First-principles data

When CO<sub>2</sub>-III (Cmce, no. 64) (external pressure of 2 GPa) is calculated with HISS, the calculated band-gap energy is 9.52 eV.
We ran SG4 on Cs<sub>4</sub>TlAs<sub>3</sub> (Pmm2, no. 25) and found that its calculated band-gap energy is 0.00 eV.
We ran rev-vdW-DF2 on FeCuO<sub>3</sub> (R-3, no. 148) (remark: doubtful: the gap is so narrow that the bands may be crossed or inverted) and found that its calculated band-gap energy is 0.03 eV.
We ran LDA on C<sub>10</sub>H<sub>4</sub>Br<sub>2</sub>N<sub>4</sub>S<sub>4</sub> (P2<sub>1</sub>/c, no. 14) and found that its calculated band-gap energy is 1.14 eV.
We ran LDA on HfTiPd2Ge4 (P4mm) (on the lattice of HfTiNi2Ge4) and found that its calculated band-gap energy is 0.00 eV.
When C<sub>3</sub>H<sub>12</sub>GaN (R3m, no. 160) (external pressure of 4 GPa) is calculated with HSEsol, the calculated band-gap energy is 6.51 eV.
When CoO (F-43m, no. 216) (up-up-down-down spin configuration) is calculated with HSE06 (remark: doubtful), the calculated band-gap energy is 2.20 eV.
In the lab, unstrained PtS2 (P-3m1) shows a band gap of 0.95 eV (layer-type structure). When 1T-PtS2 (P-3m1) (+2.25% shear strain between [1-100] and [0001]) is calculated with HSE06+D3, the calculated band-gap energy is 1.30 eV.
When InMnVF6 (P-31c) is calculated with PBEsol+DMFT, the calculated band-gap energy is 0.00 eV.
When unstrained GeBi2Te4 (R-3m) is measured, the band gap is 0.2 eV (0 K). We ran rVV10 on GeBi<sub>2</sub>Te<sub>4</sub> (R-3m, no. 166) (uniaxial strain ε = -1.2% along [11-20]) and found that its calculated band-gap energy is 0.52 eV.
We ran HSE06 on ScIrCoB<sub>2</sub> (I-4m2, no. 119) and found that its calculated band-gap energy is 0.00 eV.
When Ga3NAs2 (I-4m2) is calculated with HSE06, the calculated band-gap energy is 0.27 eV.
We ran rSCAN on Al<sub>2</sub>SSe<sub>2</sub> (I4<sub>1</sub>md, no. 109) (uniaxial strain ε = -3.6% along [110]) and found that its calculated band-gap energy is 3.11 eV.
We ran PBEsol on Al<sub>2</sub>Ga<sub>3</sub>N<sub>3</sub>As<sub>2</sub> (C2, no. 5) (biaxially strained by +1.5% in the (001) plane) and found that its calculated band-gap energy is 0.99 eV.
We ran HSE06+D3(BJ) on In<sub>3</sub>BN<sub>2</sub>Sb<sub>2</sub> (Pm, no. 6) and found that its calculated band-gap energy is 0.00 eV.
When C<sub>8</sub>H<sub>21</sub>NO<sub>4</sub>Se (P-1, no. 2) is calculated with r2SCAN+D3(BJ), the calculated band-gap energy is 4.51 eV.
When LaVS<sub>4</sub> (I4<sub>1</sub>/a, no. 88) is calculated with evGW@r2SCAN, the calculated band-gap energy is 2.51 eV.
When Pu4As3P (Pm-3m) (+0.5% biaxial strain in the (001) plane) is calculated with r2SCAN, the calculated band-gap energy is 0.00 eV.
We ran HISS on Ni<sub>7</sub>Si (P-6m2, no. 187) (remark: doubtful: the cell isn't fully relaxed) and found that its calculated band-gap energy is 0.00 eV.
When HgN<sub>3</sub> (P2<sub>1</sub>/c, no. 14) is calculated with optB88-vdW, the calculated band-gap energy is 2.46 eV.
We ran HSE06 on SnCdSeTe (P63mc) (on the lattice of SnZnSeTe) and found that its calculated band-gap energy is 0.75 eV.
When Y<sub>2</sub>PdAu<sub>3</sub>Ga<sub>4</sub> (P-4m2, no. 115) (same cell size and shape as Y<sub>2</sub>PdCu<sub>3</sub>Ga<sub>4</sub>) is calculated with HSE06, the calculated band-gap energy is 0.00 eV.
Measurements on C24H56BiI9N4 (P-1) find an optical gap of 1.58 eV (absorption onset). We ran HISS on C<sub>24</sub>H<sub>56</sub>BiI<sub>9</sub>N<sub>4</sub> (P-1, no. 2) and found that its calculated band-gap energy is 3.15 eV.
When YScTi2V2Ir4 (C222) (-3% biaxial strain in the (001) plane) is calculated with MVS, the calculated band-gap energy is 0.00 eV.
When Ga<sub>2</sub>PSb (P3m1, no. 156) (P3m1 ordering, 25% unlike pairs) is calculated with r2SCAN, the calculated band-gap energy is 0.00 eV.
We ran r2SCAN on YTaGe (I4/mmm, no. 139) (same cell size and shape as YZrGe) and found that its calculated band-gap energy is 0.00 eV.
As measured, unstrained CdTe (F-43m) has a band gap of 1.56 eV (bulk). We ran HSE06 on cinnabar-type CdTe (+4.5% shear, axes [11-20] and [1-100]) and found that its calculated band-gap energy is 1.01 eV.
When Pd<sub>3</sub>Se<sub>2</sub> (R32, no. 155) is calculated with rev-vdW-DF2, the calculated band-gap energy is 0.00 eV.
Experiment gives unstrained YCuO2 (phase not stated) an optical gap of 3.5 eV. We ran GW (G0W0 from HSE06) on 2H-YCuO<sub>2</sub> (biaxially strained by +1.2% in the (10-10) plane) and found that its calculated band-gap energy is 4.25 eV.
When Li<sub>2</sub>HfF<sub>6</sub> (P-31m, no. 162) (external pressure of 3 GPa) is calculated with HISS+SOC, the calculated band-gap energy is 11.09 eV.
We ran WC on VTi<sub>2</sub>Si<sub>3</sub>C<sub>6</sub> (P3m1, no. 156) (external pressure of 2 GPa) and found that its calculated band-gap energy is 0.00 eV.
We ran HSE06 on Mg<sub>4</sub>SiGe<sub>3</sub>P<sub>2</sub>As<sub>6</sub> (P1, no. 1) (+1.5% axial strain along [001] at fixed cross-section) and found that its calculated band-gap energy is 1.86 eV.